First-principles data

- Sn4Cu4La3 in I-43m: PET-OMat-S (machine-learned potential) volume 23.6 Å³ per atom
- CoMo4Ti in C2/m: EAM (force field) volume 15.3 Å³ per atom
- C6H4F8N2O6 in P-1: vdW-DF3-opt2 (remark: doubtful) hole mass (harmonic mean over directions) 6.242 m_e
- SnHfSr2Se6 in P4mm: HSE06 hybrid DFT (remark: doubtful: it includes the strain energy of another functional's geometry) formation energy -1.19 eV per atom
- CoRu9 in P-6m2: BEEF-vdW magnetic moment 0.15 μB per atom
- Sn3Cu8 in C2/m, on the lattice of Ag8Sn3: MS0 calculated band gap 0.00 eV
- HgMn3Se3Te in P3m1, spins alternating (11-20) planes: HISS calculated band gap 1.55 eV
- Ti3Co2Au3 in P-62m, at 2 GPa: DFT (PBEsol) density of states within about 0.2 eV of the Fermi level 0.757 states/eV per atom
- Co13Ti3 in P-6m2: SOGGA magnetic moment 0.91 μB per atom
- NbLuS4 in C2/c: SevenNet-0 (machine-learned potential) volume 21.3 Å³ per atom
- Zn2PbSrO2S2 in P3m1: rev-vdW-DF2 onset of strong absorption (10 per μm) 2.988 eV, reflectance at 589 nm 23.37 %, refractive index at 589 nm 2.872, extinction coefficient at 589 nm 0.002, refractive index at 193 nm 2.115, extinction coefficient at 193 nm 1.786
- Co3FeHf2 in P6_3/mmc: DFT-LDA (remark: doubtful) formation energy -0.45 eV per atom
- FeSbO4 in I4_1md, +1.2% biaxial strain in the (001) plane: PET-OMat-S (machine-learned potential) volume 11.7 Å³ per atom
- SnNiN2 in I-42d: vdW-DF-C09 formation energy 0.13 eV per atom
- Bi3Al2Ga in P3m1: r2SCAN meta-GGA density 6.457 g/cm³, mean distance to the nearest neighbour 2.752 Å, lattice constant a 4.500 Å, lattice constant c 22.02 Å, mean distance from the Bi site to its 4 nearest neighbours 2.754 Å
- LiNaGeTeO6 in R3: PET-MAD-S 1.6 (machine-learned potential) volume 11.6 Å³ per atom
- Rh3Cu2Ag2 in Cmcm: r2SCAN meta-GGA formation energy 0.15 eV per atom
- W2S2SeTe, sheet: r²SCAN+rVV10 (remark: doubtful: it includes the strain energy of another functional's geometry) formation energy -0.57 eV per atom
- AlPb2AgLa in I-4m2: HSE06 hybrid DFT calculated band gap 0.00 eV
- CoNbGe in Pnma: N12 (remark: doubtful: it includes the strain energy of another functional's geometry) formation energy -0.69 eV per atom
- PdO2F in C2221: DFT (PBEsol) density 5.717 g/cm³, mean distance to the nearest neighbour 1.667 Å, lattice constant a 5.624 Å, lattice constant b 6.445 Å, lattice constant c 5.046 Å, mean distance from the Pd site to its 4 nearest neighbours 2.021 Å
- ordered ZrS0.2Se1.8 in P3m1: r²SCAN+D3(BJ) electron effective mass 0.52 electron masses
- Al4CdSb4Te in R3m: vdW-DF2 calculated band gap 1.26 eV
- Cu5Rh in C2/m: PET-OMat-S (machine-learned potential) formation energy 0.02 eV per atom
- HgZnSe2 in Cm, -1.5% uniaxial strain along [11-20]: BEEF-vdW volume 27.6 Å³ per atom
- AuAg2CsS2 in C2/c, on the lattice of RbAg2AuS2: DFT-LDA calculated smallest direct gap 1.768 eV
- Ni4Zr2HfAs4 in Pm, on the lattice of HfZr2Pd4As4: HSE06 hybrid DFT calculated band gap 0.00 eV
- Zr4S4Se3Te in P3m1: r²SCAN+rVV10 density of states within about 0.4 eV of the Fermi level 0.219 states/eV per atom
- Hg2Cd5Te7 in R3m: DFT (PBEsol) formation energy -0.31 eV per atom
- Pt2Co3Rh in Pmm2: r2SCAN meta-GGA (remark: doubtful: two programs disagree under PBEsol) density of states within about 0.2 eV of the Fermi level 0.791 states/eV per atom, spin polarisation near the Fermi level -58.17 %
- TaNb9 in P4/mmm: GFN1-xTB (tight binding) (remark: without LO-TO splitting) highest zone-center phonon 170 cm⁻¹
- Mn2LuGe2 in I4/mmm: vdW-DF2 density of states within about 0.2 eV of the Fermi level 0.693 states/eV per atom, spin polarisation near the Fermi level -17.22 %, largest spin moment on one atom 2.497 μB; vs experiment: ordered moment 2.32 μB (polycrystal, for Mn, 2 K, neutron powder diffraction)